Compound  Symmetry  Case  Method  Volume [Å³ per atom]  experiment
tetragonal SeI<sub>2</sub>  P4/mmm, no. 123  -  r2SCAN+rVV10  34.3  -
monoclinic Li<sub>2</sub>TaSbO<sub>6</sub>  P2/c, no. 13  -  r2SCAN  11.0  -
rhombohedral Ni<sub>3</sub>Be<sub>2</sub>Si<sub>3</sub>  R3m, no. 160  -  PBEsol  11.4  -
rhombohedral LuBi<sub>3</sub>O<sub>6</sub>  R3, no. 146  -  r2SCAN+D4  15.4  -
B2 VRu  Pm-3m  -  r2SCAN+rVV10  13.3  volume 13.50 Å³/atom (diffraction)
tetragonal K<sub>2</sub>PtI<sub>6</sub>  I4/m, no. 87  -  r2SCAN+rVV10  37.0  K2PtI6 (P4/mnc): volume 37.90 Å³/atom (diffraction)
Cs2TaVN4  I-4  -  LDA  18.7  -
tetragonal ReO<sub>2</sub>F  P4/mmm, no. 123  -  r2SCAN+rVV10  14.0  -
KIn2C4  P6/mmm  -  r2SCAN+rVV10  19.9  -
CeRuSn  C2/m  -  r2SCAN  22.9  -
Mg3ScAl5Si3N12  P1  -  r2SCAN  10.8  -
trigonal V<sub>2</sub>CrOs<sub>2</sub>Si  P-3m1, no. 164  -  r2SCAN  12.8  -
tetragonal Hf<sub>2</sub>SnH  I4/mcm, no. 140  -  PBEsol  16.5  -
tetragonal KBiS<sub>2</sub>  P4<sub>1</sub>22, no. 91  -  r2SCAN+rVV10  28.7  KBiS2 (R-3m): volume 27.18 Å³/atom (293 K, diffraction)
orthorhombic AgMgCl<sub>3</sub>  Cmcm, no. 63  -  r2SCAN  20.8  -
rhombohedral InSbO<sub>3</sub>  R-3, no. 148  -  r2SCAN  17.8  -
orthorhombic HfTiH<sub>3</sub>  Cmmm, no. 65  -  r2SCAN  9.3  -
hexagonal NaAlSiO<sub>4</sub>  P6<sub>3</sub>, no. 173  no spin  r2SCAN  18.0  NaAlSiO4 (P32): volume 13.44 Å³/atom (300 K, diffraction)
triclinic Na<sub>3</sub>LiWO<sub>5</sub>  P-1, no. 2  -  r2SCAN  11.3  -
Sc2MgRe  Fm-3m  -  r2SCAN  18.9  -
tetragonal K<sub>2</sub>ZnO<sub>2</sub>  I4/mmm, no. 139  -  r2SCAN  20.0  -
tetragonal LiLaSnAs  P4/nmm, no. 129  -  r2SCAN  24.4  -
orthorhombic CaNb<sub>2</sub>O<sub>6</sub>  Pbcn, no. 60  -  r2SCAN  12.6  volume 12.41 Å³/atom (diffraction)
tetragonal Nd<sub>3</sub>Te<sub>4</sub>  I4/mmm, no. 139  -  r2SCAN  36.1  Nd3Te4 (I-43d): volume 29.95 Å³/atom (diffraction)